Computed values

AuAg3, (111)-oriented film, thickness ~10 Å, In replacing the outermost Ag atoms; LDA (remark: doubtful); N(E) within ~0.2 eV of EF 0.247 states/eV per atom
SiGeC2 (space group P31m); GFN1-xTB (tight binding); mixing energy relative to GeC and SiC in the P-6m2 structure -60.28 meV per atom
ordered Hf0.75Zr0.25N (space group Pmmm), neutral C in an interstitial position (C_i), 32-site supercell; rev-vdW-DF2; N(E) within ~0.4 eV of EF 0.278 states/eV per atom
WMo2ReS8 (space group Pmm2), Bi dopant on a Mo site (Bi_Mo) (site 1 of 2), 1 of 4 replaced; r²SCAN+D3(BJ); a-axis length 3.227 Å; unit-cell edge length b 12.32 Å; lattice constant c 5.632 Å; average nearest-neighbor distance at the 6-coordinate dopant site 2.628 Å; relative change in volume per atom 4.507 %
VNbSe4 (space group P21/c); r²SCAN; magnetic moment per atom 0.33 Bohr magnetons per atom
SrAlSi (space group P-6m2), Ga dopant on a Si site (Ga_Si), 1 of 8 replaced; GGA-PBE; N(E) within ~0.4 eV of EF 0.352 states/eV per atom
thorite (thorium orthosilicate), (110) facet, 10.1 Å slab; HSEsol; ionization energy 8.10 eV
LiPd(11-20) (space group P-6m2), 8.2 Å slab; GGA-PBE (remark: doubtful); N(E) within ~0.2 eV of EF 0.398 states/eV per atom
SrCd2Sb2(11-20) (space group P-3m1), 9.4 Å slab; PET-MAD-S 1.6 (machine-learned potential); E_surf 0.56 J m⁻²
Sn2S3Se (space group Cm), sheet, 2 layers; PBE+D3(BJ) (remark: doubtful); electron affinity 5.10 eV
GeBi2Te4 (space group R3m); rVV10; a-axis length 4.431 Å; lattice constant c 42.36 Å; crystal density 6.922 g cm⁻³; average nearest-neighbor distance ⟨dNN⟩ 3.082 Å; average interlayer spacing 14.12 Å; vs experiment: GeBi2Te4 (hexagonal, R-3m): density 7.54 g/cm³
In3Ga3Se4Te2 (space group Cm); PET-OMat-S+D3(BJ) (machine-learned potential) (remark: without LO-TO splitting); ω_max(Γ) 254 1/cm
CoNiO4 (space group P2/m); LDA (remark: doubtful: it includes the strain energy of another functional's geometry); E_form -1.11 eV per atom
matlockite-type BaFI (space group P4/nmm), (100) surface, 13.8 Å film; HSE06@PBE; ionization energy 5.81 eV
monoclinic dicopper tin trisulfide; GGA-PBE; average volume per atom 20.6 Å³ per atom; vs experiment: volume 20.06 Å³/atom (293 K, diffraction)
ordered Sc0.5Al0.5N (space group P3m1), neutral Sc-site vacancy (V_Sc), 36-atom supercell, referenced to the pure elements; r²SCAN (remark: doubtful: it includes the strain energy of another functional's geometry); formation energy E_f 10.07 eV
ZnP2, (001) film, about 14 Å thick, with As for the outermost P; PBE0@PBE; calculated smallest valence-to-conduction band gap at the same k-point 3.141 eV
HfZrTi2O8 (space group Pm), neutral H in an interstitial position (H_i), 24-atom supercell, referenced to the pure elements; GGA-PBE (remark: doubtful: it includes the strain energy of another functional's geometry); formation energy E_f 0.94 eV
InGaS3(11-20) (space group R3c), 12.7 Å slab; r²SCAN+D3(BJ) (remark: doubtful: the cells may differ in a second way, such as a distortion that only some of them made, so their differences needn't come from the stated change); ionization energy 6.91 eV
KLaTi2O6 (space group I-42m); r²SCAN+rVV10 (remark: doubtful); hole effective mass mh* harmonically averaged over directions 1.255 m_e
L10 NiFe(110) (space group P4/mmm), 3.5 Å slab; r²SCAN (remark: doubtful: it includes the strain energy of another functional's geometry); E_surf 2.54 J m⁻²
ordered PtGe0.5Si0.5(100) (space group Pmn2_1), 5.5 Å slab; GGA-PBE; average nearest-neighbor distance ⟨dNN⟩ 2.426 Å; slab thickness d between the centres of the outermost atoms 3.857 Å; closest atom–atom distance 2.385 Å
Ge4SSe2Te (space group Pm), neutral Se vacancy (site 2 of 2), 32-atom cell, from the pure elements; rVV10; formation energy E_f 2.23 eV
AuMn (space group Pm-3m), neutral Mn-site vacancy (V_Mn), 32-site supercell; GGA-PBEsol; mean outward relaxation of the nearest neighbours around the defect -0.108 Å; displacement d_max of the most displaced host atom 0.108 Å
In2Bi(11-20) (space group P6_3/mmc), 5.4 Å slab; GGA-PBEsol; E_surf 0.37 J m⁻²
Mg5In (space group P-62m), neutral native In interstitial (In_i), 36-site supercell; GGA-PBE; N(E) within ~0.4 eV of EF 0.358 states/eV per atom
ordered Ta0.5Nb0.5Al3 (space group C2/m); r²SCAN; N(E) within ~0.2 eV of EF 0.122 states/eV per atom
PtZnSn2(10-10) (space group P-3m1), 3.8 Å slab; GGA-PBEsol (remark: doubtful: it includes the strain energy of another functional's geometry); E_surf 0.77 J m⁻²
ordered Si0.5Ge0.5(11-20) (space group P-3m1), H-capped slab of thickness 9.9 Å; GGA-PBE; slab thickness between the outermost non-H nuclei 8.003 Å; minimum pair distance r_min (H atoms omitted) 2.365 Å
Sb2Ge3O9 (space group P6_3/m), 2D slab, thickness of 2 layers; rev-vdW-DF2; ionization energy 5.80 eV
digold trioxide (Au2O3) (space group Fdd2), neutral O-site vacancy (V_O) (2-fold site), 30-site supercell; GGA-PBE; mean outward relaxation of the nearest neighbours around the defect -0.181 Å; displacement d_max of the most displaced host atom 0.213 Å
ZrGeTe4 (space group Cmc2_1); HSE06@PBE; calculated smallest valence-to-conduction band gap at the same k-point 0.690 eV